GGA-PBEsol predicts that AgAu6Sn5 [P3m1] has a formation energy per atom of 0.04 eV atom⁻¹. GFN1-xTB (tight binding) gives ordered Ta0.25Nb0.75Se2 [P2/m] an incompressibility of 55 GPa. MACE-MPA-0+D3(BJ) (machine-learned potential) gives ScAl3O6 [Cm] a shear modulus (VRH average) of 65.34 GPa and a Young's modulus (Voigt–Reuss–Hill average) of 175.3 GPa. GGA-PBEsol gives TiTaC [Imma] (+2.25% biaxial strain in the (001) plane) a theoretical energy gap of 0.00 eV. GGA-PBEsol gives ordered Ba0.5Sr0.5TiO3 [Fm-3m] (uniaxial strain ∥ [111]: -3%) a theoretical energy gap of 1.69 eV. Measurements on Ba0.5Sr0.5TiO3 (alloy, Pm-3m) find an optical gap of 3.2 eV (film, spin-coated at 8000 rpm on Si, annealed at 850 C, Tauc plot from reflectance). GGA-PBEsol gives PtMoTi2Si4 [Pm] (biaxially strained by +3% in the (001) plane) (remark: doubtful: the average over energy may be far from the value at the Fermi level itself, and can even change the other way) a density of states within about 0.2 eV of the Fermi energy of 0.713 states/eV per atom. PET-OMat-S (machine-learned potential) gives Cu2NiCo [Pmm2] (uniaxial strain ∥ [001]: +0.5%) an E_strain of 0.183 meV atom⁻¹ and a uniaxial normal stress (compression negative) of 1.022 GPa. HSE gives ordered CaZr0.5Ti0.5O3 [P4mm] a theoretical direct band gap of 4.703 eV. SevenNet-0 (machine-learned potential) predicts that BiRbNa2I6 [Fm-3m] has an incompressibility of 21 GPa. GGA-PBEsol gives ordered Sn0.75Ge0.25O2 [Cmmm] (uniaxial strain ∥ [010]: +1%) a theoretical direct band gap of 0.804 eV. GGA-PBE predicts that Sc3Ga2N5 [I4/mmm] has a V/N of 10.9 Å³/atom. GGA-PBEsol predicts that NbHfCN [P3m1] (same cell size and shape as TaNbCN) has a mean nearest-neighbor separation of 2.031 angstrom and a mean bond length between the Hf site and its 4 nearest neighbours of 2.091 angstrom. HSE predicts that Mo4S3Se3Te2 [Pm] has a theoretical energy gap of 1.00 eV. GGA-PBEsol predicts that L12 Pt3Sc [Pm-3m] has a volumetric mass density of 16.94 g cm⁻³, a mean nearest-neighbor separation of 2.795 angstrom, a lattice constant a of 3.953 angstrom and a mean bond length between the Pt site and its 12 nearest neighbours of 2.795 angstrom. In the lab, it shows a = 3.958 Å (ordered Cu3Au type). GGA-PBE predicts that ordered Cd0.5Zn0.5Te [P-4m2] (uniaxial strain ∥ [001]: +1.6%) (remark: doubtful) has a mean clamped-ion dielectric constant of 9.747 and a directionally averaged long-wavelength refractive index of 3.122. r²SCAN predicts that Cu5CdVO6 [Cc] has a net magnetic moment μ of 0.00 Bohr magnetons per atom. GGA-PBEsol predicts that rutile tin dioxide (uniaxial strain ∥ [001]: +0.8%) has a lattice constant a of 4.748 angstrom, a unit cell dimension c of 3.232 angstrom, a volumetric mass density of 6.871 g cm⁻³, a mean nearest-neighbor separation of 2.058 angstrom, a distance from oxygen to the closest atom in its first coordination shell of 2.058 angstrom and a maximum first-shell bond length around oxygen of 2.073 angstrom. In the lab, unstrained SnO2 (rutile, P42/mnm) shows a = 4.74, c = 3.19 Å. In the lab, unstrained SnO2 (tetragonal, P42/mnm) shows a density of 7 g/cm³. PW91 predicts that ordered Cd0.75Zn0.25S0.25Se0.75 [Pm] (biaxially strained by +2.4% in the (001) plane) has a theoretical direct band gap of 0.438 eV. GGA-PBE gives HfZrNbN3 [P3m1] (+1.5% biaxial strain in the (0001) plane) a density of states within about 0.2 eV of the Fermi energy of 0.363 states/eV per atom, an E_strain of 6.918 meV atom⁻¹ and an average of the two in-plane principal stresses (tension taken as positive) of 6.247 GPa. MACE-MPA-0 (machine-learned potential) predicts that MgCl2 [I-42d] has an incompressibility of 6 GPa. LDA predicts that Ga2GeSiO7 [Cm] (remark: doubtful) has a harmonic mean of the directional hole effective masses of 2.006 m0. SevenNet-l3i5 (machine-learned potential) predicts that Cu2CdO3 [P3m1] (biaxially strained by +0.8% in the (0001) plane) has an E_strain of 0.809 meV atom⁻¹ and an average of the two in-plane principal stresses (tension taken as positive) of 1.212 GPa. MACE-MPA-0 (machine-learned potential) predicts that ordered In0.5Ga0.25Sc0.25N [P3m1] has a formation energy per atom of -0.48 eV atom⁻¹. GFN1-xTB (tight binding) predicts that zinc-blende aluminum arsenide has a V/N of 21.7 Å³/atom. Experiment gives it a volume of 22.67 Å³/atom (diffraction).